DFT results

At the optB88-vdW level, Pb₂CoO₂Cl₂ (#139) shows a calculated energy band gap of 0.00 eV. According to SG4, AuVS₂ (#166) (under 15 GPa pressure) has an average volume per atom of 14.4 Å³ per atom. Experimentally, AuVS2 (P63/mmc) at ambient pressure has a volume of 16.49 Å³/atom (diffraction). At the PET-OMat-S (machine-learned potential) level, Ba₆MgCu (#139) shows a Voigt–Reuss–Hill shear modulus of 7.03 GPa, a Hill-averaged Young's modulus of 17.30 GPa, an elastic stiffness constant C11 of 18.47 GPa, an elastic stiffness constant C12 of 9.30 GPa, an elastic stiffness constant C13 of 5.77 GPa and an elastic stiffness constant C33 of 17.76 GPa. At the r²SCAN level, Nb₄Al (#69) (uniaxially strained by -0.75% along [001]) shows a unit-cell edge length a of 3.414 angstrom, a unit-cell parameter b of 4.446 angstrom, a c of 23.01 angstrom, a D_calc of 7.580 g/cm^3, a mean nearest-neighbour distance of 2.789 angstrom and a distance from niobium to the closest atom in its first coordination shell of 2.780 angstrom. At the GGA-PBEsol level, Cs₂PbClI₃ (#71) shows a hole effective mass mh* harmonically averaged over directions of 0.271 m_e. At the HSE level, Ge4RuP4 (P1) shows an average volume per atom of 18.0 Å³ per atom. At the r²SCAN level, MgRhSi₂ (#11) (remark: doubtful: it includes the strain energy of another functional's geometry) shows a ΔHf of -0.48 eV atom⁻¹. According to PET-OMat-S (machine-learned potential), V₃Fe₄ (#139) (-2% biaxial strain parallel to (001)) has an average volume per atom of 11.9 Å³ per atom. At the r²SCAN level, NbAl6 (C2/m) (-0.8% uniaxial strain along [001]) shows an average volume per atom of 16.3 Å³ per atom. According to r²SCAN, Ti₄PdPtNi₂Si₄ (#6) has a me* of 1.35 m_e. According to SevenNet-l3i5 (machine-learned potential), CaBi₂NbO₆ (#146) has a Voigt–Reuss–Hill shear modulus of 22.11 GPa, a Hill-averaged Young's modulus of 58.83 GPa, an elastic stiffness constant C11 of 128.4 GPa, an elastic stiffness constant C12 of 88.26 GPa, an elastic stiffness constant C13 of 38.10 GPa and an elastic stiffness constant C33 of 46.22 GPa. According to MACE-MPA-0 (machine-learned potential), InGa6P7 (R3m) has an elastic stiffness constant C44 of 35.39 GPa, a Poisson's ratio from the Hill-averaged bulk and shear moduli of 0.281, a Vickers hardness (empirical model) of 5.975 GPa, a vL (polycrystal) of 5.631 km/s, a S-wave velocity of the polycrystalline material of 3.108 km/s and a Debye temperature from elastic wave velocities of 369.6 K. At the GGA-PBEsol level, Cd₂Zn₃S₃Te₂ (#160) shows a calculated lowest direct bandgap of 0.333 eV. According to r2SCAN50, SbAlCl₆ (#12) (-1% biaxial strain parallel to (010)) has a calculated energy band gap of 7.09 eV. According to GGA-PBEsol, AgMn₂GaTe₄ (#121) (remark: not the ground state) has an average volume per atom of 29.8 Å³ per atom. According to GGA-PBEsol, Sc₃PbO (#221) has a DOS near EF (about ±0.2 eV) of 1.001 states/eV per atom, a Voigt–Reuss–Hill shear modulus of 33.90 GPa, a Hill-averaged Young's modulus of 91.71 GPa, an elastic stiffness constant C11 of 136.0 GPa, an elastic stiffness constant C12 of 87.61 GPa and an elastic stiffness constant C44 of 42.48 GPa. According to r²SCAN, CaZnGe₂O₆ (#148) has an average volume per atom of 12.4 Å³ per atom. Experimentally, CaZnGe2O6 (C2/c) has a volume of 12.01 Å³/atom (298 K, diffraction). At the GGA-PBEsol level, pyrochlore Lu₂V₂O₇ (spin polarization neglected) shows an average volume per atom of 10.9 Å³ per atom. At the r²SCAN level, SrBaHfVO₆ (#216) shows a ΔHf of -3.36 eV atom⁻¹. At the SevenNet-l3i5 (machine-learned potential) level, Al6AsN5 (P31m) shows a compression modulus of 163 GPa. At the HSE level, VSn3Se8 (P2/m) shows a calculated energy band gap of 0.00 eV. At the WC level, Ta₃GaC₂ (#194) shows a DOS near EF (about ±0.4 eV) of 0.225 states/eV per atom. At the HSE level, Ge₁₀SiC (#8) (under 4 GPa pressure) shows a calculated energy band gap of 0.00 eV. At the vdW-DF level, Sr₂AgO₂I (#166) shows a ΔHf of -2.22 eV atom⁻¹. At the GGA-PBEsol level, VMoPt8 (P4/m) (remark: without LO-TO splitting) shows a top zone-centre optical mode of 215 cm-1. According to HSEsol, MoIrNi (#11) has an average volume per atom of 12.9 Å³ per atom. According to GGA-PBEsol, La2BiAs (P4/mmm) has a lowest q = 0 optical phonon frequency ν_opt (minus sign if imaginary) of 59.44 cm-1. According to r²SCAN, Hf₂ZrSiO₈ (#35) has a calculated lowest direct bandgap of 3.195 eV. According to WC, Cu₂MnSiS₃Se (#8) has a max. atomic spin moment ms of 4.110 μB. According to HSE, Sn₅Se₅S (#8) (remark: doubtful: it includes the strain energy of another functional's geometry) has a ΔHf of -0.35 eV atom⁻¹. At the r²SCAN level, W₆Mo₃Cr₃C₇N₅ (#1) (+1% equibiaxial strain in (001), other strain components zero) shows a mean nearest-neighbour distance of 2.126 angstrom, a distance from tungsten to the closest atom in its first coordination shell of 2.144 angstrom and a longest W bond length in the first coordination shell of 2.264 angstrom. According to r²SCAN, MgZn₂Te₃ (#44) has an E − E(Cc ordering) of 0.245 meV per atom.